Calculated properties

Fe3 Ga1 N4 [I$\bar{4}$2m, No. 121] was studied in r2SCAN, by a search for non-collinear orders, where its net magnetic moment (non-collinear calculation) equals 0.00 μB per formula unit. L10 CoPt [P4/mmm, No. 123] was studied in r2SCAN with spin-orbit coupling in second variation, where its orbital contribution μ$_L$ to the moment of the most magnetic atom in r²SCAN equals 0.101 μ_B. the O2 Sc1 Y1(01$\bar{1}$8) surface [R$\bar{3}$m, No. 166] was studied in r²SCAN, where its work function equals 2.39 eV. K1 Se2 Y1 [R$\bar{3}$m, No. 166] was studied in r2SCAN+rVV10, where its magnetic moment per atom equals 0.00 μ_B/atom. Within r2SCAN+U, Na1 O8 V4 [C2/m, No. 12] is found to have a volume of 10.8 Å3/atom. N5 U3 [P2$_1$/c, No. 14] was studied in r²SCAN, where its largest atomic magnetic moment equals 1.08 μ_B, its saturation magnetisation μ_0M_s equals 0.31 T, its Fermi-level spin polarization magnitude equals 100 % and its FM stabilisation energy against the most favourable competing order equals 9 meV per magnetic atom. Ge1 Mn1 O6 Ti2 [P$\bar{1}$, No. 2] was studied in r2SCAN+U, where its heat of formation equals -2.66 eV atom⁻¹. Within r²SCAN, the Ca1 Mn1 O6 Y1 Zr1(110) surface [Cc, No. 9] is found to have a γ$_{surf}$ of 1.08 J/m^2. Al1 Ga1 O3 [R32, No. 155] was studied in AFQMC on cohesion (with the RPA's size correction), where its auxiliary-field QMC cohesive energy E$_{coh}$ equals 5.68 eV atom⁻¹ and its fraction of the cohesive energy due to electron correlation equals 34 %. Within r2SCAN+U, Ca1 Ge1 Mn2 N4 [I$\bar{4}$2m, No. 121] is found to have a largest atomic magnetic moment of 3.40 μ_B, a saturation magnetisation μ_0M_s of 0.00 T and a FM stabilisation energy against the most favourable competing order of -12 meV per magnetic atom. Within r2SCAN, at 300 K with vibrations, Ruddlesden-Popper Ba2ZrO4 [I4/mmm] is found to have a phonon-corrected volume V at 300 K from the r2SCAN meta-GGA of 17.14 Å3/atom. As measured, it has a volume of 17.16 Å³/atom (diffraction). Within r²SCAN, Fe2 Th1 [P6$_3$/mmc, No. 194] is found to have a bulk modulus B$_0$ of 94 GPa. Within HSE, CdCr3S4 [Pmn21] is found to have a calculated bandgap energy of 1.44 eV. Within r²SCAN, Cr1 Fe5 N2 Ti6 [R$\bar{3}$m, No. 166] is found to have a volume of 12.4 Å3/atom. Fe2 Mg1 Ni3 Sb3 [P6$_3$mc, No. 186] was studied in r2SCAN+DMFT at 600 K with a fixed double counting, where its magnetic-ion contribution to the states at the poorer edge of the DMFT gap (0 if there is no gap or a wide band sets it) equals 0.00 % and its mean long-time local moment on iron in dynamical mean-field theory equals 2.66 μ_B. Si2 V1 W1 [Pmn2$_1$, No. 31] was studied in r²SCAN, where its volumetric mass density equals 8.95 g/cm3, its E$_{compound}$ − E$_{competing}$ phases equals 55 meV/atom, its cohesive energy (E$_{coh}$) equals 5.87 eV atom⁻¹ and its density of states at the Fermi level equals 0.29 per eV per atom.